Computed values

- orthorhombic Zr3AlN in Cmcm, (110)-oriented surface, d_slab = 9.6 Å: r²SCAN surface formation energy 2.16 J m-2
- orthorhombic sodium triniobate (NaNb3O8) in Pmmn, Cl-for-O substitution (site 4 of 5), 1 in every 32 substituted: HSE (remark: doubtful: it includes the strain energy of another functional's geometry) ΔE_sub 4.64 eV
- orthorhombic Ca2LaIr in Pnma: GGA-PBEsol wavenumber of the lowest-lying optical phonon at the Brillouin zone centre (negative if imaginary) 36.40 cm^-1
- orthorhombic Nb3Mo13 in Amm2, neutral vacant Mo site (site 5 of 7), supercell size: 32 atoms, chemical potential limit: Mo-rich: GGA-PBEsol E_f 3.36 eV
- orthorhombic CaFeGaO4 in Cmcm, neutral vacant O site (4-fold site), supercell size: 28 atoms: N12 (remark: doubtful: the moment doesn't fit the electron count, so bands are partly filled on this k-mesh) computed largest energy gap near the Fermi level 0.365 eV, computed E_LUMO − E_HOMO 0.000 eV
- rhombohedral Mg2Cd5Te7 in R3m, Sb-for-Te substitution (site 6 of 7), 1 in every 21 substituted: vdW-DF-cx (remark: doubtful: the moment doesn't fit the electron count, so bands are partly filled on this k-mesh) net μ_spin per cell 0.554 μB, largest local spin magnetic moment μ_spin 0.169 μB
- Ba2LaTaO6 in R-3, Pt substituting for Ta, 1 in 4: GGA-PBEsol computed largest energy gap near the Fermi level 2.757 eV, computed E_LUMO − E_HOMO 0.000 eV
- VRh in P4/mmm, W substituting for V, 1 in 16: r²SCAN unit-cell edge length a 2.716 Å, unit cell dimension c 3.657 Å, average nearest-neighbor distance at the 12-coordinate dopant site 2.687 Å, ΔV/V (per-atom volumes) 0.626 %
- monoclinic Ag2Al in C2/c, (110)-oriented surface, d_slab = 8.2 Å: TM (remark: doubtful: it includes the strain energy of another functional's geometry) surface formation energy 1.44 J m-2
- triclinic Ba3Ag8Ga3 in P-1, La-for-Ba substitution (17-fold site), 1 in every 6 substituted: r²SCAN unit-cell edge length a 4.785 Å, cell length b 8.826 Å, unit cell dimension c 8.804 Å, average nearest-neighbor distance at the 17-coordinate dopant site 3.441 Å, ΔV/V (per-atom volumes) -2.265 %
- cubic MnCo2Sn in Fm-3m, As-for-Co substitution, 1 in every 16 substituted: r²SCAN+rVV10 density of states within about 0.4 eV of the Fermi energy 0.349 states/eV per atom, spin polarization near the Fermi level 16.32 %, net μ_spin per cell 46.01 μB, largest local spin magnetic moment μ_spin 3.599 μB
- InAl3As3Sb in R3m, neutral As-on-Sb antisite, 32-atom cell: evGW0@PBEsol computed largest energy gap near the Fermi level 1.239 eV, computed E_LUMO − E_HOMO 1.239 eV
- monoclinic ordered In0.6Ga0.4As in C2, Te-for-As substitution (site 2 of 3), 1 in every 15 substituted: HSE computed largest energy gap near the Fermi level 0.503 eV, computed E_LUMO − E_HOMO 0.000 eV
- cubic CuCr2Se4 in Fd-3m: LDA mean atomic volume 18.5 Å^3/atom [measured: volume = 19.72 Å³/atom (293 K, diffraction)]
- rhombohedral ZnHfO3 in R-3: HSE average electron effective mass 0.41 m0
- Ca5Ir3S4O8 in Amm2: GGA-PBEsol computed E_gap 0.00 eV
- hexagonal Ba5Ga5Sn in P-6m2, Pb-for-Sn substitution, 1 in every 4 substituted: r²SCAN ΔE_sub 0.06 eV
- orthorhombic Ti6Co5 in Cmmm, neutral Ti self-interstitial, supercell size: 33 atoms: GGA-PBEsol density of states within about 0.4 eV of the Fermi energy 1.117 states/eV per atom
- monoclinic MgCd2STe2 in Cm, Sb-for-Cd substitution (site 3 of 4), 1 in every 12 substituted: HSE computed largest energy gap near the Fermi level 0.583 eV, computed E_LUMO − E_HOMO 0.583 eV, net μ_spin per cell 1 μB, largest local spin magnetic moment μ_spin 0.400 μB
- 4H-stannic sulfide in P63mc, Pb-for-Sn substitution, 1 in every 8 substituted: GW (G0W0 from r²SCAN) computed largest energy gap near the Fermi level 1.132 eV, computed E_LUMO − E_HOMO 1.132 eV [measured: undoped SnS2 (4-layer polytype, P63mc): band gap = 2.22 eV (optical absorption)]
- orthorhombic LiH2AsOF6 in Imma, Mn-for-Li substitution, 1 in every 4 substituted: HSE (remark: doubtful: two programs disagree under PBEsol) ΔE_sub 2.12 eV
- Ag2Bi2O2SSe in P4mm, Te substituting for Se, 1 in 4: r²SCAN+D3(BJ) unit-cell edge length a 3.961 Å, unit cell dimension c 9.373 Å, average nearest-neighbor distance at the 4-coordinate dopant site 2.844 Å, ΔV/V (per-atom volumes) 1.525 %
- trigonal GeSi3C3Sn in P3m1, neutral vacant Sn site (site 1 of 2), 48-atom cell, chemical potentials of the pure elements: r²SCAN+SOC (remark: doubtful: it includes the strain energy of another functional's geometry) E_f 3.81 eV
- hexagonal VMoIr6 in P-6m2, neutral vanadium-on-Ir antisite defect (site 2 of 2), supercell size: 24 atoms: r²SCAN+D3(BJ) density of states within about 0.4 eV of the Fermi energy 0.601 states/eV per atom